Calculated properties

Zn2CdHg4STe6 (Cm); DFT (r2SCAN) (remark: doubtful: the gap is so narrow that the bands may be inverted); mean electron effective mass: 0.03 m_e
Mg2PbSe2Te (P3m1, trigonal); DFT (r2SCAN); formation energy: -1.03 eV/atom
SnSi6CGe6 (R3m); MACE-MPA-0 (machine-learned potential); lowest optical phonon at the zone centre (negative if imaginary): 30.57 cm⁻¹
GeInP (P3m1, trigonal); PET-OMAD-S (machine-learned potential); bulk modulus: 51 GPa
L10 CoPt (P4/mmm), +4.5% biaxial strain in the (001) plane; DFT (LDA) (remark: doubtful); magnetocrystalline anisotropy (positive for an easy axis): 0.165 meV/atom; magnetocrystalline anisotropy per volume (positive for an easy axis): 2.022 MJ/m³; vs experiment: unstrained CoPt (P4/mmm): magnetic anisotropy constant = 4.9 MJ/m³
C4NbW2Zr (C2/m, monoclinic); SevenNet-0 (machine-learned potential); bulk modulus: 311 GPa
CoRh2Se6 (C2/m, monoclinic); PET-OMat-S (machine-learned potential); lowest optical phonon at the zone centre (negative if imaginary): 76.06 cm⁻¹
CuMnSc2Si4 (Amm2, orthorhombic), (001) biaxial strain, ε = -2.4%; BEEF-vdW; density of states within about 0.2 eV of the Fermi level: 0.569 states/eV per atom; energy relative to the unstrained cell: 17.20 meV/atom; mean in-plane stress, positive in tension: -7.817 GPa
Ba2CuSi2O7 (P-421m), at 4 GPa; DFT (r2SCAN); volume: 14.7 Å³/atom; vs experiment: Ba2CuSi2O7 (P-421m) at ambient pressure: volume = 15.19 Å³/atom (diffraction)
Co4CrGa3 (P4/mmm, tetragonal); DFT (PBEsol); formation energy: -0.21 eV/atom
CdSe7Zn6 (R3m, rhombohedral), (0001) biaxial strain, ε = +0.75%; DFT (PBEsol); mean electron effective mass: 0.08 m_e
hexagonal O3Tb2, (0001) biaxial strain, ε = +1%; DFT (r2SCAN); volume: 14.1 Å³/atom; vs experiment: unstrained O3Tb2 (C2/m): volume = 14.19 Å³/atom (diffraction)
AgGaSc (P-6m2, hexagonal); RPA@r2SCAN; formation energy: -0.44 eV/atom
Hf4S3Se5 (Pm, monoclinic), ordered Pm structure with 50% unlike-atom pairs; rVV10; calculated band gap: 0.44 eV
SSe3Zr2 (Cm, monoclinic); r2SCAN+D3(BJ); density of states within about 0.2 eV of the Fermi level: 0.381 states/eV per atom
Ga2Mg6Ni (P-62m, hexagonal); DFT (PBEsol) (remark: without LO-TO splitting); highest zone-center phonon frequency: 266 cm-1